| Crystal | Space group | Case | Functional | Remark | Result | measured |
|---|---|---|---|---|---|---|
| PbGeP2 | P3m1 | -1.2% biaxial strain in the (0001) plane | PBE+D3(BJ) | - | volume 26.4 Å³/atom | - |
| ZrNbSi2 | Pmm2, orthorhombic | keeping the TiNbSi2 lattice | DFT (LDA) | - | density of states within about 0.2 eV of the Fermi level 0.522 states/eV per atom; mean Fermi velocity 5.405 10⁵ m/s | - |
| Na2InGa | F-43m | - | DFT-PBEsol | - | lattice constant a 7.079 Å; density 4.317 g/cm³; mean distance to the nearest neighbour 3.065 Å | - |
| ordered Mg0.5Zn0.5O | R-3m, rhombohedral | - | vdW-DF-cx | - | volume 9.7 Å³/atom | - |
| GaH2F | P4/mmm | - | PET-MAD-S 1.6 (machine-learned potential) | - | volume 11.3 Å³/atom | - |
| alpha-elemental tin | Fd-3m, cubic | - | DFT-PBE | - | volume 36.9 Å³/atom | volume 34.19 Å³/atom (diffraction) |
| Sc2GeSiO7 | Cm, monoclinic | - | DFT-PBEsol | - | lowest optical phonon at the zone centre (negative if imaginary) 109.4 cm⁻¹ | - |
| ZnCd2WN4 | Pc, monoclinic | -1.5% equibiaxial strain in (001) | PBE0@PBE | - | computed band gap 3.29 eV | - |
| Al2InGaO6 | P-6m2 | - | DFT-PBE | - | density 4.944 g/cm³; mean distance to the nearest neighbour 1.994 Å; lattice constant a 3.279 Å; lattice constant c 12.07 Å; mean distance from the Al site to its 6 nearest neighbours 2.089 Å | - |
| Ba2SrTi3O9 | Cmmm, orthorhombic | +1.2% uniaxial strain parallel to [100] | DFT-r2SCAN | - | energy relative to the unstrained cell 1.530 meV/atom; uniaxial stress, positive in tension 3.513 GPa | - |
| β-trigermanium tetranitride | P63/m, hexagonal | - | DFT-PBE | - | computed smallest direct gap 2.006 eV | - |
| rutile-type zirconium oxide | - | biaxially strained by +1% in the (001) plane, cell otherwise fixed | DFT-PBEsol | - | static dielectric constant 39.2 | ZrO2 (phase not stated): static permittivity 25 (gate dielectric) |
| rutile HfO2 | P42/mnm | -1.5% biaxial strain in the (001) plane | GW (G0W0@PBE) | - | computed smallest direct gap 5.506 eV | unstrained HfO2 (monoclinic, P21/c): smallest direct gap 5.61 eV (powder, 300 K, diffuse reflectance) |
| Mo2SeTe3 | P3m1 | +2% uniaxial strain along [11-20] | r2SCAN+rVV10 | - | energy relative to the unstrained cell 3.742 meV/atom; uniaxial stress, positive in tension 2.401 GPa | - |
| AlB2-type magnesium diboride | - | - | DFT (LDA) | - | formation energy -0.16 eV/atom | formation enthalpy -55.66 kJ/mol (calorimetry) |
| Ru2IrNi | P2/m, monoclinic | at 10 gigapascals | DFT-PBE | - | density of states within about 0.2 eV of the Fermi level 1.229 states/eV per atom; mean Fermi velocity 3.867 10⁵ m/s | - |
| ordered Sn0.5Ge0.5Ti2O6 | C2, monoclinic | - | vdW-DF-cx | - | volume 16.1 Å³/atom | - |
| NiRu | P4/mmm, tetragonal | - | DFT-PBE | - | formation energy 0.16 eV/atom | - |
| Hf4CN3 | Cmmm | - | DFT-PBE | doubtful: it includes the strain energy of another functional's geometry | formation energy -1.61 eV/atom | - |
| ordered Nb0.5Ta0.5Si | Amm2, orthorhombic | - | PET-OMAD-S (machine-learned potential) | - | lowest optical phonon at the zone centre (negative if imaginary) 114.6 cm⁻¹ | - |
| Zr3Cl4F2 | - | sheet, -0.75% uniaxial strain in its plane, at right angles to a shortest lattice vector | DFT-PBEsol | - | electron affinity 2.95 eV | - |
| BaHfN2 | R3m, rhombohedral | - | PET-MAD-S 1.6+D3(BJ) (machine-learned potential) | - | volume 19.4 Å³/atom | - |
| CdSnS2 | P4mm, tetragonal | - | rev-vdW-DF2 | doubtful | density of states within about 0.2 eV of the Fermi level 0.131 states/eV per atom | - |
| AlCu | Pm-3m | - | DFT (LDA) | doubtful: it includes the strain energy of another functional's geometry | formation energy -0.17 eV/atom | AlCu (C2/m): formation enthalpy -9.8 kcal/mol (298 K) |
| YSc2InN4 | Pmmm, orthorhombic | - | MACE-MPA-0 (machine-learned potential) | - | volume 12.7 Å³/atom | - |
| ordered Ta0.5Nb0.5C | P4/mmm, tetragonal | - | DFT-PBEsol | - | bulk modulus 334 GPa | - |
| GeSb2S2Te2 | R3m, rhombohedral | +1% equibiaxial strain in (0001) | rVV10 | - | lattice constant a 4.181 Å; lattice constant c 39.60 Å; density 5.280 g/cm³; mean distance to the nearest neighbour 2.877 Å; shortest distance from Sb to its first shell of neighbours 2.928 Å; longest distance from Sb to its first shell of neighbours 3.031 Å | - |
| TlInAsBr | Fmmm, orthorhombic | - | DFT-PBE | - | formation energy -0.30 eV/atom | - |
| K2AuInCl6 | Fm-3m, cubic | - | LAK | - | electron effective mass 0.25 m_e | - |
| In2PAs | Pm | -0.5% biaxial strain in the (001) plane | GFN1-xTB (tight binding) | - | volume 27.1 Å³/atom | - |
| Be5CoO6 | Cm, monoclinic | - | DFT (LDA) | not the ground state | largest spin moment on one atom 2.212 μB | - |
| lithium hydrogen fluoride (LiHF2) | R-3m, rhombohedral | - | DFT-PBE | - | density 2.147 g/cm³; mean distance to the nearest neighbour 1.373 Å; lattice constant a 3.049 Å; lattice constant c 13.24 Å; mean distance from the Li site to its 6 nearest neighbours 2.055 Å | density 2.22 g/cm³, a = 3.003, c = 13.186 Å (CsCl2I type) |